DFT results

When AuFe₅Mn₂N₇ (R3m) is calculated with r2SCAN, the shear modulus of elasticity is 52 GPa and the elastic modulus is 141 GPa. We ran a learned potential, on a structure that the potential relaxed and DFT didn't on Nb3MoCN3 (P-6m2) and found that its equilibrium volume V0 from ML force field relaxation only (no DFT relaxation) is 10.62 Å³ per atom, its E_f (MLIP energy and geometry, not DFT-relaxed) is -0.896 eV per atom and its MLP-predicted formation energy with respect to competing phases for a structure relaxed by the MLP only, without DFT is 103 meV per atom. We ran r2SCAN on Rh₄NaSi₃ (P4/mmm) and found that its formation enthalpy is -0.7 eV per atom. We ran r2SCAN on Sc₅SiSb₄ (Cmcm) and found that its formation enthalpy is -1.0 eV per atom. When Dy5Y3Pt2Al2 (F-43m) is calculated with r2SCAN, the compression modulus is 68 GPa. We ran r2SCAN+rVV10 on Ag2CdSnSe4 (Pm) and found that its calculated density is 5.72 g/cc, its energy above the convex hull of competing phases is 65 meV per atom, its cohesion energy is 3.07 eV per atom and its total DOS at the Fermi energy is 0.05 per eV per atom. Experimentally, Ag2CdSnSe4 (orthorhombic, Cmc21) has a density of 5.821 g/cm³ (X-ray density). When BiMgCaI (P-3m1) (gap: HSE06, wavelength: 589, thickness: 500) is calculated with r2SCAN+rVV10 with independent particles and HSE06's gap, the polarization anisotropy of the absorption onset is 0.48 eV, the α(589 nm) is 0.00 per μm, the maximum theoretical power conversion efficiency (PCE) of a solar absorber layer 500 nm thick is 13.9 % and the ion-clamped dielectric constant within the independent-particle approximation (IPA) is 7.12. When the (11-1) surface plane of ZnTlB₅O₁₀ (P2₁/c) is calculated with r2SCAN, the ionization potential is 7.0 eV. When Na_{Ca} in ordered CaSe₀.₅S₀.₅ (P-6m2) is calculated with the study of a defect (r2SCAN, against HSE06's band edges, with one trapped carrier's self-interaction removed), the defect formation energy at mid-gap under the most favorable growth conditions is -0.75 eV. We ran HSE06, as a correction to r2SCAN+rVV10 on the (01-12) surface of KMg4SbTe3 (P-3m1) and found that its IP (HSE06) is 4.69 eV and its hybrid-functional (HSE06) electron affinity at the most stable facet is 2.93 eV. When Dy₄O₅S (P2/m) is calculated with r2SCAN (remark: 4f moments left out), the net magnetization is 0.0 μ_B/atom. We ran a hybrid's calculation of manganese's light (HSE06 ΔSCF on r2SCAN+U's structure, scaled to measurement) on strontium sulfate (SrSO₄) (Cmcm) (ion: Mn2+) and found that its emission energy Eem of Mn²⁺ is 2.55 eV. We ran r2SCAN on OsRu₂FeGeSi₃ (P2₁) and found that its mean atomic volume is 13 Å³ per atom. When Lu₂BaSe₄ (Pnma) is calculated with HSE06, the calculated direct band gap is 2.08 eV and the calculated electronic band gap Eg with SOC included is 1.96 eV. We ran r2SCAN on alpha-cristobalite germanium dioxide and found that its calculated density is 3.94 g/cc, its energy above the convex hull of competing phases is 72 meV per atom and its cohesion energy is 4.93 eV per atom. When GeO2 (phase not stated) is measured, the density is 4.25 g/cm³. When GeO2 (tetragonal, P42/mnm) is measured, the cohesive energy is 4.9919 eV per atom (0 K). We ran r2SCAN on Cu₅La₆Sb₉ (I-4) (ISPIN = 1) and found that its mean atomic volume is 26 Å³ per atom. We ran r2SCAN on Co5Ga4As2 (R-3m) and found that its calculated electronic band gap is 0.0 eV. When Ag4HgGe2S7 (Cc) is calculated with r2SCAN+rVV10, the calculated electronic band gap is 0.9 eV. We ran r2SCAN+U+rVV10 on GdTi16Ge15O48 (P1) (remark: the magnetic order is undecided) and found that its site magnetic moment (max.) is 6.84 μ_B and its spontaneous magnetization is 0.06 T. When Pt₄Co₄Fe (C2/m) is calculated with r2SCAN, the calculated density is 14.90 g/cc, the energy above the convex hull of competing phases is 86 meV per atom, the cohesion energy is 5.26 eV per atom and the total DOS at the Fermi energy is 0.54 per eV per atom. When a neutral N vacancy in LuTiN2 (R-3m) (N-rich) is calculated with r2SCAN, the E_f is 3.8 eV. We ran r2SCAN on the (001) surface plane of In₂AuPdRh (Amm2) and found that its H₂ adsorption energy ΔE_ads in the molecular state from r2SCAN is -0.29 eV. We ran r2SCAN on hafnium oxide (HfO₂) (C2/m) and found that its shear modulus of elasticity is 56 GPa and its elastic modulus is 151 GPa. When HfO2 (P21/c) is measured, the shear modulus is 109.2 GPa (powder, sonic resonance at room temperature). When HfO2 (monoclinic, P21/c) is measured, the Young's modulus is 240 GPa (298 K). When the (012) surface plane of Sc₃CaO₅ (Cmcm) is calculated with r2SCAN, the surface energy σ is 1.3 J m-2.